With PET-OMAD-S (machine-learned potential), we obtain for In₅N₂Sb₃ [Imm2] (under uniaxial strain of +1.6% in the [010] direction) a volume of 23 Å³ per atom. With HSE12s+SOC, we obtain for Ge₆HfNi₆ [P6/mmm] ((0001) plane strained biaxially by +0.75%) a theoretical band gap of 0.0 eV. Calculations on Ar [Fm-3m] (at 2 GPa) with r2SCAN+D3(BJ) yield a volume of 29 Å³ per atom. Calculations on Bi₂O₇Si₂ [C2/m] ((001) plane strained biaxially by +1%) with r2SCAN yield a theoretical smallest direct gap of 2.664 eV. Calculations on Mn4NiAl5 [P4/mmm] with vdW-DF-C09 yield a net moment of 0.9 μB per atom. When Ni0.2Mn0.8Al (alloy, Pm-3m) is measured, the saturation moment per atom is 0.62 μB (4 K, vibrating sample magnetometry). With vdW-DF-cx, we obtain for AgIn₅ [Cmmm] a density of states within about 0.2 eV of the Fermi level of 0.432 states/eV per atom. With PBEsol, we obtain for Hf2VRu [P4/mmm] (on the lattice of Hf2TaRu) a bulk modulus of 129 GPa. Calculations on WAu [Pm-3m] with PBEsol yield a volume of 16 Å³ per atom. Calculations on BCo₂FO₃ [R3̄c] with r2SCAN (remark: not the ground state) yield a shear modulus (Hill average) of 13.99 GPa, a Young's modulus (Hill average) of 39.82 GPa, an elastic constant C11 of 170.0 GPa, an elastic constant C12 of 101.8 GPa, an elastic constant C13 of 66.45 GPa and an elastic constant C33 of 76.38 GPa. Calculations on In5BAs6 [Pm] (+2% biaxial strain in the (001) plane) with WC yield a theoretical band gap of 0.0 eV. Calculations on Sr6In2O [Fm-3m] (-1% uniaxial strain along [111]) with PBEsol yield a density of states within about 0.2 eV of the Fermi level of 1.209 states/eV per atom, an energy relative to the unstrained cell of 0.506 meV/atom and a uniaxial stress, positive in tension of -0.519 GPa. With SCAN, we obtain for tetracobalt nitride (Co₄N) [Pm3̄m] (under uniaxial strain of +2% in the [001] direction) a density of states within about 0.2 eV of the Fermi level of 0.966 states/eV per atom, a spin polarisation near the Fermi level of -78.05 % and a largest spin moment on one atom of 2.056 μB. Measurements on Co4N (Pm-3m) find an ordered moment of 1.75 μB (film, for Co, 17 K, polarised neutron reflectivity at 0.5 T).